| crystal | symmetry | case | experimental value | theory | remark | result |
|---|---|---|---|---|---|---|
| ordered Hf0.5Ti0.5Si(010) surface | P21/m, monoclinic | 3.7 Å film | - | DFT-PBEsol | doubtful: it includes the strain energy of another functional's geometry | E_surf 2.1 J/m2 |
| tin(IV) selenide(110) surface | I-42d, tetragonal | 13.4 Å film | - | HSE06@PBE | - | E_vac − E_VBM 6.8 eV |
| CaMg5W2O12 | P-1 | - | - | MACE-MPA-0 (machine-learned potential) | - | compression modulus 130 GPa |
| Pb6S5Se(10-10) surface | P-3m1, trigonal | 7.4 Å film | - | LAK | - | E_vac − E_VBM 5.3 eV |
| AuCu2I3 | P3m1 | neutral I vacancy (site 3 of 6), 36-atom cell, from the pure elements | - | SevenNet-l3i5 (machine-learned potential) | - | E_form 1.4 eV |
| scheelite-type zirconium germanate | - | Ga_Ge, 1 in 4 | - | DFT-PBEsol | - | lattice parameter along the a axis 4.895 angstrom; c lattice constant 10.51 angstrom; avg. dopant–NN distance (4 neighbors) 1.860 angstrom; volumetric strain based on volume per atom 0.855 % |
| gallium(II) sulfide | R-3m, rhombohedral | Ge_Ga, under +2.4% of biaxial strain in the (0001) plane, 1 in 14 | - | PET-OMAD-S+D3(BJ) (machine-learned potential) | - | substitution energy 1.2 eV |
| rocksalt hafnium mononitride | Fm-3m, cubic | Nb_Hf, 1 in 27 | - | DFT-PBEsol | - | DOS within ~0.4 eV of EF 0.298 states/eV per atom |
| Li3Mo2AlO6 | C2/m | (100) surface, 13.5 Å film | - | DFT-PBE | doubtful: it includes the strain energy of another functional's geometry | E_surf 2.2 J/m2 |
| ordered Hf0.5Zr0.5STe0.5Se0.5 | - | 2D sheet | - | DFT (r2SCAN) | - | E_vac − E_VBM 5.5 eV |
| tetragonal BaFe2As2 | I4/mmm | (101) surface, 11.4 Å film | - | DFT-PBE | doubtful | average nearest-neighbor distance 2.510 angstrom; slab thickness d between the centres of the outermost atoms 10.26 angstrom; minimum interatomic distance 2.266 angstrom |
| NbBi(110) surface | I41md, tetragonal | 6.8 Å film | - | AM05 | doubtful: it includes the strain energy of another functional's geometry | E_surf 0.6 J/m2 |
| θ-Al2Cu | - | - | formation enthalpy = -9.75 kcal/mol (298 K) | PET-OMat-S (machine-learned potential) | - | E_form -0.1 eV per atom |
| NbWMo2O8 | P1, triclinic | - | - | DFT (LDA) | - | DOS within ~0.4 eV of EF 0.120 states/eV per atom; ΔE_mix vs. Cm WMoO4 and Cm NbMoO4 -17.52 meV/atom |
| tantala | Cmmm, orthorhombic | - | Ta2O5 (Amm2): band gap = 4.0 eV (powder, diffuse reflectance) | HSE06@PBE | - | calculated E_gap 4.0 eV |
| 4H-NbSe2 | P-6m2 | sheet, 2 layers | - | rev-vdW-DF2 | - | DOS within ~0.2 eV of EF 0.908 states/eV per atom |
| K2Na3Ag3Se4 | Cm, monoclinic | - | - | SevenNet-0 (machine-learned potential) | doubtful: the cell and its end members may not have kept one structure | ΔE_mix vs. C2/m KAg3Se2 and C2/m KNa3Se2 -41.36 meV/atom |
| Cd3In | Immm, orthorhombic | - | - | DFT-PBEsol | - | DOS within ~0.2 eV of EF 0.310 states/eV per atom; mean Fermi velocity ⟨vF⟩ 12.60 10⁵ m/s |
| BZO | I4/mcm, tetragonal | neutral V_Ba, 30-atom cell | - | DFT-PBE | - | average outward breathing displacement of the defect's nearest neighbours 0.071 angstrom; greatest distance moved by any host atom 0.138 angstrom |
| NiBi2 | C2/m | (001) surface, 21.8 Å film | - | DFT-PBE | - | average nearest-neighbor distance 2.685 angstrom; slab thickness d between the centres of the outermost atoms 19.70 angstrom; minimum interatomic distance 2.576 angstrom |
| ordered AlAs0.25P0.75 | P-43m, cubic | - | - | DFT-PBEsol | doubtful | average electronic part of the relative permittivity 8.609; n∞ (orientational average) 2.934 |
| Sc2YAlSi4O14 | C2 | - | - | r2SCAN0 | doubtful: it includes the strain energy of another functional's geometry | ΔE_mix vs. C2 ScYSi2O7 and C2 ScAlSi2O7 29.73 meV/atom |
| LiMg2(10-10) surface | R32, rhombohedral | 6.3 Å film | - | DFT (LDA) | - | electron work function 2.8 eV |
| Ruddlesden-Popper barium orthostannate(001) surface | - | 19.8 Å film | - | HSE06@PBE | - | calculated E_gap 4.1 eV |
| ordered BaZr0.5Ti0.5O3 | Fm-3m, cubic | - | - | DFT-PBEsol | - | compression modulus 169 GPa |
| wurtzite cadmium sulphide(10-10) surface | P63mc, hexagonal | 7.2 Å film | CdS (P63mc): electron affinity = 4.5 eV | DFT-PBE | - | CBM depth below vacuum 4.2 eV |
| ordered W0.5Mo0.5SSe | Pm, monoclinic | 2D sheet, 2 layers | - | rev-vdW-DF2 | - | energy of cleavage 0.4 J/m2 |
| cesium calcium hydride | R-3m, rhombohedral | Y_Ca, under -1% of biaxial strain in the (111) plane (on the ordered crystal's own axes), 1 in 7 | - | DFT (r2SCAN) | - | substitution energy 1.0 eV |
| antiperovskite Mn3GaC | Pm-3m | - | volume = 11.83 Å³/atom (diffraction) | DFT-PBE | - | V/N 11 Å³/atom |
| baddeleyite-type NbNO(010) surface | P21/c, monoclinic | 5.0 Å film | - | SevenNet-0+D3(BJ) (machine-learned potential) | - | E_surf 2.5 J/m2 |
| CuGaPCl | R3m | (11-20) surface, 7.7 Å film | - | revPBE+D3(BJ) | - | E_vac − E_VBM 5.1 eV |
| Sc3In2N5 | Immm | (010) surface, 6.9 Å film | - | DFT-PBEsol | - | CBM depth below vacuum 3.2 eV |